Computed values

r²SCAN gives CaMo<sub>2</sub>O<sub>4</sub> (#141) a maximum site-projected spin moment of 1.676 Bohr magnetons.
r²SCAN gives SnGe5C2 (R3m) a volume per atom of 19 Å³ per atom.
CHGNet 0.3.0+D3(BJ) (machine-learned potential) predicts that CuGaI<sub>4</sub> (#82) (P = 2 GPa) (remark: without LO-TO splitting) has a highest optical phonon frequency at Γ of 176 cm^-1.
DFT-LDA gives Cu<sub>2</sub>CdGeSe<sub>3</sub>Te (#8) (+1% strain applied along the [010] axis) a volume per atom of 24 Å³ per atom.
MACE-MPA-0 (machine-learned potential) predicts that Nb<sub>3</sub>Ir<sub>5</sub> (#38) has a VRH shear modulus G of 122.7 GPa, a Young's modulus (Voigt–Reuss–Hill average) of 324.1 GPa, a VRH Poisson's ratio of 0.321, an isotropic aggregate V<sub>P</sub> of 5.307 km/s, a polycrystalline transverse sound velocity of 2.727 km/s and a Debye temperature derived from elastic moduli of 363.9 K.
GGA-PBEsol gives Ba<sub>2</sub>Y<sub>2</sub>AgAuSe<sub>2</sub>Te<sub>4</sub> (#38) a polycrystalline transverse sound velocity of 1.926 km/s and a Debye temperature derived from elastic moduli of 208.2 K.
Measurements on HgIn2Se4 (I-4) find a band gap of 1.45 eV. r²SCAN predicts that defect chalcopyrite mercury indium selenide has a calculated band-gap energy of 1.0 eV.
In the lab, SiO2 (P42/mnm) shows an optical gap of 8.75 eV (single crystal, 290 K, optical absorption threshold). HSE predicts that silicon(IV) oxide (#14) has a calculated minimum direct energy gap of 7.381 eV.
GGA-PBEsol predicts that SrMnF<sub>6</sub> (#166) has a magnetization M of 0.4 Bohr magnetons per atom.
Experiment gives Ni3Fe (Pm-3m) an ordered moment of 3 μB (for Fe, ordered alloy, approximate value, neutron scattering). AM05+SOC predicts that L12 Ni3Fe (Pm-3m) has a density of states N(E) averaged over approximately E<sub>F</sub> ± 0.2 eV of 0.765 states/eV per atom, a maximum site-projected spin moment of 2.851 Bohr magnetons and a largest orbital moment magnitude on any atom of 0.057 Bohr magnetons.
HSE predicts that AgCuAl (#187) has a bulk modulus B of 105 GPa.
GGA-PBEsol predicts that CuSn<sub>5</sub> (#65) (at the lattice parameters of AgSn<sub>5</sub>) has a density of states N(E) averaged over approximately E<sub>F</sub> ± 0.2 eV of 0.520 states/eV per atom.
MACE-MPA-0 (machine-learned potential) gives pyrochlore Lu<sub>2</sub>V<sub>2</sub>O<sub>7</sub> (P = 12 GPa) a volume per atom of 11 Å³ per atom.
MACE-MPA-0 (machine-learned potential) predicts that Nb<sub>4</sub>VC<sub>2</sub>N<sub>3</sub> (#187) has a VRH shear modulus G of 139.7 GPa, a Young's modulus (Voigt–Reuss–Hill average) of 370.7 GPa, a stiffness matrix element C11 of 563.0 GPa, a stiffness matrix element C12 of 245.7 GPa, a stiffness matrix element C13 of 232.8 GPa and a stiffness matrix element C33 of 664.7 GPa.
GGA-PBEsol predicts that LaYMn2Ru2P4 (C222) (remark: without LO-TO splitting) has a highest optical phonon frequency at Γ of 445 cm^-1.
GGA-PBEsol predicts that WMoRu<sub>6</sub> (#187) has a stiffness matrix element C33 of 640.4 GPa, a stiffness matrix element C44 of 187.4 GPa, a VRH Poisson's ratio of 0.266, an isotropic aggregate V<sub>P</sub> of 6.611 km/s, a polycrystalline transverse sound velocity of 3.730 km/s and a Debye temperature derived from elastic moduli of 514.7 K.